Calculated properties

NbPtS<sub>2</sub>TeSe (#1) by HSE06+D3(BJ) -> computed band gap 0.00 eV
Ni<sub>4</sub>Zn<sub>3</sub>Ge (#139), (100)-oriented surface, 7.7 Å thick film by HISS -> vacuum work function 4.54 eV
MgRh<sub>2</sub>Ga<sub>4</sub> (#136), neutral Mg antisite on the Rh site, periodic cell with 28 atoms by r²SCAN -> average DOS within approximately ±0.4 eV of the Fermi level 0.330 states/eV per atom
RbNaPb<sub>2</sub>As<sub>2</sub> (#156), (11-20)-oriented surface, 10.7 Å thick film by r²SCAN -> conduction band minimum below the vacuum level 2.99 eV
Sr<sub>2</sub>SnO<sub>4</sub> (#64), substitutional Cd impurity at the Sn site, substitution level 1/4 by HSE -> computed widest gap in the density of states around E<sub>F</sub> 2.852 eV, computed ε(lowest unoccupied) − ε(highest occupied) 0.530 eV, total spin moment per cell 2 μB, largest atomic spin magnetic moment 0.330 μB [experimental value: undoped Sr2SnO4 (Cmce): optical gap = 4.6 eV (roughly, at an unstated temperature, by optical absorption)]
CsTiTe<sub>2</sub> (#15) by HSE -> average distance d<sub>avg</sub> from Te to the 2 nearest atoms 2.667 angstrom
Cd<sub>9</sub>SnSe<sub>8</sub> (#8), pair in the close arrangement by HSE -> computed widest gap in the density of states around E<sub>F</sub> 0.518 eV, computed ε(lowest unoccupied) − ε(highest occupied) 0.518 eV
V<sub>2</sub>FeS<sub>4</sub> (#12) by HSE -> computed band gap 0.00 eV
UPb<sub>2</sub>TeO<sub>8</sub> (#14), (001)-oriented surface, 7.9 Å thick film by HSE -> surface energy 0.53 J m-2
ScHfCuGa (#216), (110)-oriented surface, 6.9 Å thick film by r²SCAN (remark: doubtful) -> average DOS within approximately ±0.2 eV of the Fermi level 0.550 states/eV per atom, largest atomic spin magnetic moment 0.325 μB
ilmenite-type ZnSnO<sub>3</sub>, substitutional Au impurity at the Sn site, substitution level 1/8 by HSE -> computed widest gap in the density of states around E<sub>F</sub> 2.021 eV, computed ε(lowest unoccupied) − ε(highest occupied) 2.021 eV, total spin moment per cell 1 μB, largest atomic spin magnetic moment 0.364 μB [experimental value: undoped ZnSnO3 (R-3): band gap = 3.7 eV (powder, optical absorption)]
Mg<sub>2</sub>CdZn<sub>2</sub>S<sub>5</sub> (#119), (100)-oriented surface, 5.9 Å thick film by HSEsol -> E<sub>vac</sub> − E<sub>VBM</sub> 6.62 eV
CdSiSbAs (I212121) by HSE12 -> harmonic mean of the directional hole effective masses 0.161 m₀
Hg<sub>2</sub>SiTe<sub>4</sub> (#121), (101)-oriented surface, 5.6 Å thick film by HSE -> E<sub>vac</sub> − E<sub>VBM</sub> 5.78 eV
AgAsO<sub>3</sub> (#12) by GGA-PBEsol (remark: without LO-TO splitting) -> highest phonon wavenumber at q = 0 (without LO–TO splitting) 709 cm^-1
Ba<sub>2</sub>Bi<sub>2</sub>O<sub>7</sub> (#74), substitutional Ge impurity at the Bi site (site 1 of 2), substitution level 1/8 by HSE -> computed widest gap in the density of states around E<sub>F</sub> 1.240 eV, computed ε(lowest unoccupied) − ε(highest occupied) 0.000 eV
ZnBi<sub>2</sub>F<sub>12</sub>, substitutional O impurity at the F site (site 2 of 6) in a sheet, 2.78% O-doped by DFT-LDA (remark: doubtful: differences from other cells or methods may come from unequal k-meshes, smearings or other settings) -> largest atomic spin magnetic moment 0.536 μB
ordered In<sub>0.5</sub>Ga<sub>0.5</sub>N (#38), neutral In antisite on the Ga site (site 1 of 2), 32-atom simulation cell, with respect to the elemental phases by GGA-PBEsol -> E<sub>f</sub> 1.20 eV
InGa2P2Sb (Cm) by GGA-PBEsol -> aggregate compressional wave velocity V<sub>P</sub> 4.823 km/s, aggregate shear-wave velocity V<sub>S</sub> 2.739 km/s, Debye temperature Θ<sub>D</sub> from the average sound velocity 312.8 K
Mn<sub>2</sub>Cr<sub>3</sub>AlSe<sub>8</sub> (#166) by DFT-LDA -> net magnetic moment μ 1.36 Bohr magnetons per atom
SrInGaO<sub>4</sub> (#74) by r²SCAN -> E<sub>f</sub> -2.20 eV atom⁻¹
Mg6CrS8 (Fm-3m), neutral S vacancy (6-fold site), 30-atom cell by HISS -> total spin moment per cell 6 μB, largest atomic spin magnetic moment 3.005 μB
Zr<sub>2</sub>PtAu<sub>3</sub> (#99) by WC -> average DOS within approximately ±0.4 eV of the Fermi level 0.411 states/eV per atom
ordered Ba<sub>0.75</sub>Sr<sub>0.25</sub>Mg<sub>2</sub> (#156), neutral Mg vacancy (site 1 of 4), 36-atom simulation cell, with respect to the elemental phases by HSE (remark: doubtful: it includes the strain energy of another functional's geometry) -> E<sub>f</sub> 1.00 eV